First-principles data

PBEsol run on Fe₂SbAsS₂ [P1̄], (010) surface, d_slab = 10.8 Å (remark: doubtful) finished: surface energy = 1.24 J/m2
PBEsol run on vacancy-ordered double perovskite Rb2SnCl6 [Fm-3m] finished: static permittivity = 7.7
PBE run on NbMnGe₄, (100) film, ~8 Å slab cut parallel to {001} of the tetragonal parent structure, with Pb occupying the outermost Ge sites finished: net moment = 0.37 μB/atom
WC run on PbSb2O6-type SrSb2O6 [P-31m] finished: volume = 14.8 Å³/atom; vs experimental value: volume = 14.35 Å³/atom (294 K, diffraction)